As measured, NaCl (halite, Fm-3m) has a density of 2.2 g/cm³. With DFT-PBEsol, we obtain for hexagonal NaCl (No. 194) a density of 1.804 g/cm³, a mean distance to the nearest neighbour of 2.728 Å, a lattice constant a of 4.725 Å, a lattice constant c of 5.566 Å and a mean distance from the Na site to its 4 nearest neighbours of 2.742 Å.
When unstrained Si3N4 (γ (cubic spinel), Fd-3m) is measured, the density is 4.012 g/cm³ (polycrystal). With DFT-PBEsol, we obtain for spinel Si3N4 (under biaxial strain of +2.4% in the (001) plane) a density of 3.890 g/cm³, a mean distance to the nearest neighbour of 1.817 Å, a shortest distance from N to its first shell of neighbours of 1.798 Å, a longest distance from N to its first shell of neighbours of 1.917 Å and a strain normal to the (001) plane of -1.716 %.
In the lab, MnCo2Ga (Fm-3m) shows a = 5.77 Å (L21 full Heusler, 300 K, powder XRD). Calculations on L21 MnCo2Ga with DFT-PBE yield a density of 8.626 g/cm³, a mean distance to the nearest neighbour of 2.475 Å, a lattice constant a of 5.716 Å and a mean distance from the Ga site to its 8 nearest neighbours of 2.475 Å.
Calculations on trigonal Si2Ge5C (No. 156) with DFT-PBEsol yield a density of 4.660 g/cm³, a mean distance to the nearest neighbour of 2.233 Å, a lattice constant a of 3.773 Å, a lattice constant c of 12.46 Å and a mean distance from the Si site to its first shell of neighbours of 2.266 Å.
Calculations on trigonal HfZr4S5Se5 (No. 156) with PBE+D3(BJ) yield a density of 5.303 g/cm³, a mean distance to the nearest neighbour of 2.601 Å, a lattice constant a of 3.677 Å, a lattice constant c of 29.38 Å and a mean distance from the Zr site to its 6 nearest neighbours of 2.604 Å.
Calculations on rhombohedral Li2TaAsO6 (No. 146) with DFT-PBE yield a density of 6.183 g/cm³, a mean distance to the nearest neighbour of 1.896 Å, a lattice constant a of 5.058 Å, a lattice constant c of 13.30 Å and a mean distance from the As site to its 6 nearest neighbours of 1.858 Å.
Calculations on Ca2TiSnO6 (Pmm2) with DFT-PBEsol yield a density of 4.538 g/cm³, a mean distance to the nearest neighbour of 2.012 Å, a lattice constant a of 3.919 Å, a lattice constant b of 7.800 Å, a lattice constant c of 4.102 Å and a mean distance from the Ca site to its 8 nearest neighbours of 2.618 Å.
Calculations on tetragonal AgIn2N (No. 123) with DFT-PBEsol yield a density of 6.114 g/cm³, a mean distance to the nearest neighbour of 2.240 Å, a lattice constant a of 4.775 Å, a lattice constant c of 4.186 Å and a mean distance from the In site to its 2 nearest neighbours of 2.388 Å.
With DFT-r2SCAN, we obtain for cubic La3Tl (No. 221) (under biaxial strain of +1.2% in the (001) plane) a density of 7.846 g/cm³, a mean distance to the nearest neighbour of 3.580 Å, a shortest distance from Tl to its first shell of neighbours of 3.580 Å, a longest distance from Tl to its first shell of neighbours of 3.627 Å and a strain normal to the (001) plane of -1.443 %.
With DFT-PBEsol, we obtain for trigonal Ti2Nb3VN6 (No. 156) a density of 7.223 g/cm³, a mean distance to the nearest neighbour of 2.123 Å, a lattice constant a of 3.006 Å, a lattice constant c of 14.97 Å and a mean distance from the V site to its 6 nearest neighbours of 2.082 Å.
Calculations on monoclinic Co7AuIn4 (No. 10) with DFT-r2SCAN yield a density of 10.29 g/cm³, a mean distance to the nearest neighbour of 2.584 Å, a lattice constant a of 5.347 Å, a lattice constant b of 4.298 Å, a lattice constant c of 7.508 Å and a β of the conventional cell of 90.76 °.
Measurements on TiAl (P4/mmm) find a density of 3.91 g/cm³. With DFT-r2SCAN, we obtain for orthorhombic TiAl (No. 65) a density of 3.869 g/cm³, a mean distance to the nearest neighbour of 2.812 Å, a lattice constant a of 3.976 Å, a lattice constant b of 3.978 Å, a lattice constant c of 4.062 Å and a mean distance from the Ti site to its 14 nearest neighbours of 2.996 Å.
Calculations on tetragonal SnCuO2 (No. 99) with PBE+D3(BJ) yield a density of 5.818 g/cm³, a mean distance to the nearest neighbour of 2.032 Å, a lattice constant a of 3.847 Å and a mean distance from the Cu site to its 4 nearest neighbours of 1.955 Å.
Calculations on orthorhombic Hf2ZrVN4 (No. 25) with DFT-PBE (remark: doubtful) yield a density of 10.27 g/cm³, a mean distance to the nearest neighbour of 2.195 Å, a lattice constant a of 3.173 Å, a lattice constant b of 4.475 Å, a lattice constant c of 6.322 Å and a mean distance from the V site to its 6 nearest neighbours of 2.240 Å.
Calculations on tetragonal ordered Sc0.6Al0.4N (No. 139) with DFT-PBEsol yield a density of 4.238 g/cm³, a mean distance to the nearest neighbour of 2.042 Å, a lattice constant a of 3.088 Å, a lattice constant c of 21.28 Å and a mean distance from the Al site to its 6 nearest neighbours of 2.119 Å.
Measurements on unstrained KMnF3 (perovskite, Pm-3m) find a density of 3.38 g/cm³ (X-ray density). With DFT-PBEsol, we obtain for cubic KMnF3 (under biaxial strain of +2% in the (001) plane) a density of 3.340 g/cm³, a mean distance to the nearest neighbour of 2.272 Å, a shortest distance from K to its first shell of neighbours of 2.968 Å, a longest distance from K to its first shell of neighbours of 3.017 Å and a strain normal to the (001) plane of -1.337 %.
With rev-vdW-DF2, we obtain for monoclinic PdReS4 (No. 10) a density of 6.593 g/cm³, a mean distance to the nearest neighbour of 2.384 Å, a lattice constant a of 5.111 Å, a lattice constant b of 3.286 Å, a lattice constant c of 6.322 Å and a β of the conventional cell of 93.47 °.
Calculations on orthorhombic CdGeCS (No. 25) with DFT-PBEsol yield a density of 5.407 g/cm³, a mean distance to the nearest neighbour of 2.118 Å, a lattice constant a of 3.360 Å, a lattice constant b of 3.765 Å, a lattice constant c of 5.563 Å and a mean distance from the Cd site to its 2 nearest neighbours of 2.210 Å.
Calculations on rhombohedral SnC (No. 166) with DFT-PBE yield a density of 6.358 g/cm³, a mean distance to the nearest neighbour of 1.890 Å, a lattice constant a of 3.578 Å, a lattice constant c of 18.48 Å and a mean distance from the Sn site to its 3 nearest neighbours of 2.241 Å.
Calculations on orthorhombic ZnGePAs (No. 24) with DFT-PBE yield a density of 4.613 g/cm³, a mean distance to the nearest neighbour of 2.404 Å, a lattice constant a of 5.596 Å, a lattice constant b of 5.643 Å, a lattice constant c of 11.12 Å and a mean distance from the Ge site to its 4 nearest neighbours of 2.420 Å.
With DFT-PBE, we obtain for tetragonal HfZrPt6B (No. 99) a density of 16.92 g/cm³, a mean distance to the nearest neighbour of 2.494 Å, a lattice constant a of 3.936 Å, a lattice constant c of 9.190 Å and a mean distance from the Pt site to its first shell of neighbours of 2.738 Å.
Calculations on monoclinic Hf2SnGeO8 (No. 3) with DFT-r2SCAN yield a density of 7.251 g/cm³, a mean distance to the nearest neighbour of 1.969 Å, a lattice constant a of 5.523 Å, a lattice constant b of 5.535 Å, a lattice constant c of 5.752 Å and a β of the conventional cell of 118.3 °.
With DFT-PBEsol, we obtain for orthorhombic Nb4CAs3 (No. 47) a density of 7.700 g/cm³, a mean distance to the nearest neighbour of 2.398 Å, a lattice constant a of 3.405 Å, a lattice constant b of 5.018 Å, a lattice constant c of 7.678 Å and a mean distance from the As site to its 6 nearest neighbours of 2.657 Å.
With r2SCAN+D3(BJ), we obtain for hexagonal ZnSnN2 (No. 187) a density of 6.042 g/cm³, a mean distance to the nearest neighbour of 1.981 Å, a lattice constant a of 3.431 Å, a lattice constant c of 5.718 Å and a mean distance from the Sn site to its 3 nearest neighbours of 1.981 Å.
With DFT-PBE, we obtain for ScAl2BAs4 (P3m1) a density of 3.810 g/cm³, a mean distance to the nearest neighbour of 2.355 Å, a lattice constant a of 3.903 Å, a lattice constant c of 13.53 Å and a mean distance from the As site to its first shell of neighbours of 2.416 Å.
Calculations on tetragonal RbLaZr2S6 (No. 123) with DFT-PBEsol yield a density of 4.129 g/cm³, a mean distance to the nearest neighbour of 2.657 Å, a lattice constant a of 4.943 Å, a lattice constant c of 9.863 Å and a mean distance from the Zr site to its 6 nearest neighbours of 2.488 Å.
With DFT-PBE, we obtain for InBN2 (R3m) a density of 5.933 g/cm³, a mean distance to the nearest neighbour of 1.748 Å, a lattice constant a of 3.088 Å, a lattice constant c of 31.24 Å and a mean distance from the B site to its 4 nearest neighbours of 1.766 Å.
With DFT-PBEsol, we obtain for trigonal ordered HgS0.5Te0.5 (No. 156) a density of 7.771 g/cm³, a mean distance to the nearest neighbour of 2.618 Å, a lattice constant a of 4.381 Å, a lattice constant c of 7.210 Å and a mean distance from the Hg site to its 4 nearest neighbours of 2.695 Å.
When SnOS (phase not stated) is measured, the density is 5.31 g/cm³ (experimental, not X-ray). With PBE+D3(BJ), we obtain for SnOS (P-4m2) a density of 4.920 g/cm³, a mean distance to the nearest neighbour of 2.207 Å, a lattice constant a of 3.642 Å, a lattice constant c of 8.488 Å and a mean distance from the Sn site to its 4 nearest neighbours of 2.207 Å.
Calculations on rhombohedral ScY (No. 166) with DFT-PBE yield a density of 3.921 g/cm³, a mean distance to the nearest neighbour of 3.403 Å, a lattice constant a of 3.442 Å, a lattice constant c of 16.57 Å and a mean distance from the Sc site to its 12 nearest neighbours of 3.422 Å.
When MoO3 (molybdite, orthorhombic, Pnma) is measured, the density is 4.692 g/cm³ (294 K). With DFT-PBE, we obtain for cubic MoO3 a density of 4.304 g/cm³, a lattice constant a of 3.815 Å and a mean distance from the Mo site to its 6 nearest neighbours of 1.908 Å.
With DFT-PBEsol, we obtain for tetragonal Re6InGeC2 (No. 123) a density of 16.15 g/cm³, a mean distance to the nearest neighbour of 2.206 Å, a lattice constant a of 4.087 Å, a lattice constant c of 8.178 Å and a mean distance from the In site to its 12 nearest neighbours of 2.931 Å.